First-principles data

Q: What does GW (G0W0 from r2SCAN) give for NaPTeO5 (P-1, #2)?
A: The calculated E_g^dir is 6.31 eV, the QP weight at the VBM is 0.80, the Z_CBM is 0.83, the calculated SOC-corrected band gap is 6.09 eV and the calculated SOC-corrected minimum direct gap is 6.25 eV.
Experimentally, it has a band gap of 3.83 eV (powder, 298 K, UV-vis-NIR diffuse reflectance).

Q: What does HSE06 give for ordered Ga1.5Al0.5Br3 (Cmc21, #36)?
A: The calculated bandgap energy is 3.49 eV.

Task: estimate the r²SCAN result for Pd3Fe (I4/mmm, #139).
Answer: shear modulus 67.8 GPa, elastic modulus 181 GPa, Poisson ratio 0.34, calculated density 10.8 g cm⁻³, bulk modulus B 186 GPa and Ranganathan–Ostoja-Starzewski anisotropy index 1.1
In the lab, Pd3Fe (atomically ordered cubic (Cu3Au type), Pm-3m) shows a bulk modulus of 188 GPa (single crystal, high-pressure single-crystal neutron diffraction).

Task: estimate the r2SCAN+rVV10 result for ordered Hg0.5Cd0.5Se (Pmn21, #31).
Answer: electronic density of states N(E_F) with SO coupling 0.009 per eV per atom